Within PBEsol, beta-cristobalite SiO2 in I-42d (at 2 GPa) is found to have an electron effective mass of 0.53 m_e. When SiO2 (amorphous) is measured, the electron mass is 0.5 m_e (film, tunnelling effective mass, thermally grown thin oxide, Fowler-Nordheim tunnelling).
cubic platinum in Fm-3m (-1.2% (001) biaxial strain) was studied in PBE, where its volume equals 15.5 Å³/atom. Experimentally, unstrained Pt (Fm-3m) has a volume of 15.09 Å³/atom (diffraction).
zinc-blende Si0.5Ge0.5 in F-43m (-1% (001) biaxial strain) was studied in LDA, where its hole mass (harmonic mean over directions) equals 0.167 m_e, its energy relative to the unstrained cell equals 2.148 meV/atom and its mean in-plane stress, positive in tension equals -1.698 GPa.
Cs3RbPd2C4 in Cm was studied in PBE0@PBE, where its calculated band gap equals 3.39 eV.
Within r2SCAN, zinc-blende boron monophosphide in F-43m (uniaxially strained by +0.8% along [001]) is found to have a hole mass (harmonic mean over directions) of 0.267 m_e, an energy relative to the unstrained cell of 0.758 meV/atom and a uniaxial stress, positive in tension of 2.709 GPa.
cubic RuRhAgCu in F-43m was studied in r2SCAN (remark: doubtful), where its formation energy equals 0.54 eV/atom.
cubic ordered K0.75Na0.25I in Pm-3m was studied in PET-OMAD-S (machine-learned potential), where its transverse speed of sound in a polycrystal equals 1.358 km/s and its elastic Debye temperature equals 131.3 K.
Within r2SCAN, WC-type zirconium monotelluride (uniaxially strained by +2.4% along [0001]) is found to have a lattice constant a of 3.770 Å, a lattice constant c of 3.961 Å, a density of 7.452 g/cm³, a mean distance to the nearest neighbour of 2.943 Å, a shortest distance from Te to its first shell of neighbours of 2.943 Å and a longest distance from Te to its first shell of neighbours of 2.943 Å. Measurements on unstrained ZrTe (P-6m2) find a = 3.764, c = 3.86 Å (295 K, powder X-ray diffraction).